DFT results

Crystal; Symmetry; System; Method; Remark; Highest optical phonon frequency at Γ [1/cm]; measured
Hf2ZrTiO8; P-42m, no. 111; -; PET-OMat-S (machine-learned potential); without LO-TO splitting; 724; -
Ta2O5; Cmmm, no. 65; -3% uniaxial strain along [100]; PBE; without LO-TO splitting; 843; -
ordered Sc0.5Ga0.5N; P3m1, no. 156; +4.5% biaxial strain in the (11-20) plane, other dimensions held; PBEsol; without LO-TO splitting; 561; -
WMoO6; P4mm; -; SevenNet-0 (machine-learned potential); without LO-TO splitting; 924; -
CrFe3Si4; R3, no. 146; -; PET-OMat-S (machine-learned potential); without LO-TO splitting; 468; -
WMoS4; -; sheet; Stillinger-Weber (force field); without LO-TO splitting; 498; -
GdOBr; P4/nmm, no. 129; -1% biaxial strain in the (001) plane; PBE+D3(BJ); without LO-TO splitting; 511; -
ordered Mg0.5Zn0.5O; R-3m, no. 166; -; PET-OMat-S (machine-learned potential); without LO-TO splitting; 520; -
TaP; I4_1md, no. 109; -; PBEsol; without LO-TO splitting; 410; highest zone-centre phonon 411 cm⁻¹ (single crystal, Raman at room temperature)
SrY2SnO6; R32, no. 155; -; SevenNet-l3i5+D3(BJ) (machine-learned potential); without LO-TO splitting; 657; -
rock-salt KF; -; -; PET-MAD-S 1.6 (machine-learned potential); without LO-TO splitting; 203; highest zone-centre phonon 185.8 cm⁻¹
TaTi2N3; Cm; -; MACE-MPA-0 (machine-learned potential); without LO-TO splitting; 552; -